Calculations on orthorhombic CN2NbTi2 [No. 38] (biaxially strained by +1% in the (100) plane) with GGA-PBEsol yield a density of states within about 0.4 eV of the Fermi level of 0.378 states/eV per atom, an energy relative to the unstrained cell of 4.294 meV/atom and a mean in-plane stress, positive in tension of 7.075 GPa.
Calculations on w-BN (+1.5% uniaxial deformation along [0001]) with GGA-PBEsol yield an energy relative to the unstrained cell of 4.099 meV/atom and a uniaxial stress, positive in tension of 14.81 GPa.
With CHGNet 0.3.0 (machine-learned potential), we obtain for rhombohedral ordered In0.5Ga0.25Al0.25P [No. 160] a volume of 23 Å³/atom.
With GGA-PBEsol, we obtain for tetragonal BaTiO3 [P4mm] (+0.8% biaxial strain in the (100) plane) (remark: without LO-TO splitting) a highest zone-center phonon of 529 cm-1. Experimentally, unstrained BaTiO3 (P4mm) has a highest zone-centre phonon of 515 cm⁻¹ (single crystal, Raman).
Calculations on cubic Al3Ni4Ti [No. 229] with GGA-PBEsol yield a volume of 12 Å³/atom.
Calculations on tetragonal CoFeMn [No. 107] (-2% uniaxial deformation along [110]) with vdW-DF-cx (remark: doubtful) yield a density of states within about 0.2 eV of the Fermi level of 1.393 states/eV per atom, a mean Fermi velocity of 2.757 10⁵ m/s, a spin polarisation near the Fermi level of -20.25 %, a largest spin moment on one atom of 1.382 μB, an energy relative to the unstrained cell of 3.019 meV/atom and a uniaxial stress, positive in tension of -4.483 GPa.
Calculations on Rb2TeCl3Br3 [R3m] with GGA-PBE yield a hole mass (harmonic mean over directions) of 1.657 m_e.
Calculations on HfOS [P213] (+1.5% biaxial strain in the (001) plane) with PET-MAD-S 1.6+D3(BJ) (machine-learned potential) yield an energy relative to the unstrained cell of 5.279 meV/atom and a mean in-plane stress, positive in tension of 3.706 GPa.
With LDA, we obtain for tetragonal HfO2 [No. 137] (remark: without LO-TO splitting) a highest zone-center phonon of 693 cm-1. Measurements on HfO2 (monoclinic, P21/c) find a highest zone-centre phonon of 774 cm⁻¹ (highest Raman-active mode, Raman spectroscopy).
Calculations on trigonal AlLaO6Sc2 [No. 156] with GGA-PBE yield a theoretical band gap of 3.1 eV.
With MACE-MPA-0 (machine-learned potential), we obtain for trigonal CO4Sn [No. 150] a lowest optical phonon at the zone centre (negative if imaginary) of -503.5 cm⁻¹.
With PET-OMat-S (machine-learned potential), we obtain for Ga-I (+1% uniaxial deformation along [010]) a volume of 20 Å³/atom. Experiment gives unstrained Ga (Cmce) a volume of 19.59 Å³/atom (diffraction).
With r²SCAN, we obtain for tetragonal ordered HfSn0.5Si0.25Ge0.25O4 [No. 115] a volume of 12 Å³/atom.
Calculations on monoclinic CrGeMnP [No. 8] with LDA (remark: doubtful) yield a density of states within about 0.4 eV of the Fermi level of 0.876 states/eV per atom and a largest spin moment on one atom of 1.057 μB.
Calculations on tetragonal Ag4GdLaSn4 [No. 99] ((110)-plane biaxial strain: +2%, cell clamped out of plane) with GGA-PBEsol yield a mean distance to the nearest neighbour of 2.855 Å, a shortest distance from Ag to its first shell of neighbours of 2.639 Å and a longest distance from Ag to its first shell of neighbours of 2.845 Å.
Calculations on WC-type NbN [P-6m2] (+1.5% biaxial strain in the (0001) plane) with SCAN yield a volume of 11 Å³/atom. In the lab, unstrained NbN (P-6m2) shows a volume of 10.44 Å³/atom (diffraction).
Calculations on SnGe [P63/mmc] with r²SCAN yield a volume of 24 Å³/atom.
With MACE-MPA-0 (machine-learned potential), we obtain for orthorhombic ordered Hf0.25Zr0.75O2 [No. 71] a lowest optical phonon at the zone centre (negative if imaginary) of 65.70 cm⁻¹.
Calculations on cubic HfN [No. 225] (using the TiN cell parameters) with rev-vdW-DF2 (remark: without LO-TO splitting) yield a highest zone-center phonon of 703 cm-1.
With SevenNet-0 (machine-learned potential), we obtain for trigonal ordered Hg0.5Zn0.5Se [No. 156] (remark: without LO-TO splitting) a highest zone-center phonon of 180 cm-1.
With rev-vdW-DF2, we obtain for Sb2CoAlO6 [Pmm2] a largest spin moment on one atom of 2.779 μB.
Calculations on cubic O2Ti [No. 225] with GGA-PBEsol yield a hole mass (harmonic mean over directions) of 0.564 m_e. In experiments on O2Ti (anatase, I41/amd), the hole mass is 0.8 m_e (298 K).
Calculations on trigonal ordered ZnS0.75Se0.25 [No. 156] (biaxially strained by +1.5% in the (11-20) plane) with GGA-PBEsol yield a lowest optical phonon at the zone centre (negative if imaginary) of 47.32 cm⁻¹, a mean electronic relative permittivity of 6.382 and a long-wavelength refractive index (mean over directions) of 2.526.
Calculations on monoclinic ordered Hf0.5Zr0.5WS4 [No. 12] with PET-OMAD-S (machine-learned potential) yield a shear modulus (Hill average) of 32.38 GPa, a Young's modulus (Hill average) of 82.03 GPa, a Poisson's ratio (Hill average) of 0.267, a longitudinal speed of sound in a polycrystal of 3.955 km/s, a transverse speed of sound in a polycrystal of 2.231 km/s and an elastic Debye temperature of 276.8 K.
Calculations on tetragonal AlLa2O6Ru [No. 123] with RPBE (remark: doubtful: it includes the strain energy of another functional's geometry) yield a formation energy of -2.5 eV/atom.
Calculations on monoclinic Ge2Ni3PdSi2 [No. 6] (biaxially strained by +1.6% in the (100) plane) with GGA-PBEsol yield a longest distance from Si to its first shell of neighbours of 2.844 Å and a strain normal to the (100) plane of -1.461 %.
With Tersoff (force field), we obtain for GeSi11 [Cm] (+3.6% biaxial strain in the (001) plane, other dimensions held) an energy relative to the unstrained cell of 34.13 meV/atom and a mean in-plane stress, positive in tension of 6.959 GPa.
Calculations on hcp Ni [P63/mmc] with GGA-PBE yield a volume of 11 Å³/atom. As measured, Ni (Fm-3m) has a volume of 10.94 Å³/atom (diffraction).
With GGA-PBEsol, we obtain for tetragonal PdPt2Si3 [No. 99] (using the PdNi2Si3 cell parameters) (remark: doubtful) a density of states within about 0.4 eV of the Fermi level of 0.131 states/eV per atom.
With LDA, we obtain for trigonal BaO9Sr2Ti3 [No. 164] (remark: doubtful: it includes the strain energy of another functional's geometry) a formation energy of -3.5 eV/atom.
Calculations on monoclinic BaBiO3 [No. 12] (biaxially strained by +3% in the (100) plane) with GGA-PBE yield a lattice constant a of 10.75 Å, a lattice constant b of 6.400 Å, a lattice constant c of 6.451 Å, a density of 7.365 g/cm³, a mean distance to the nearest neighbour of 2.308 Å and a shortest distance from O to its first shell of neighbours of 2.142 Å. Measurements on BaBiO3 (monoclinic distorted perovskite, C2/m) find a = 6.182, b = 6.136, c = 8.663 Å (ceramic, 300 K, X-ray powder diffraction, on the paper's own axes). Measurements on unstrained BaBiO3 (orthorhombic) find a density of 7.88 g/cm³.
Calculations on SiSn [P-3m1] with LDA yield a lowest optical phonon at the zone centre (negative if imaginary) of 47.08 cm⁻¹.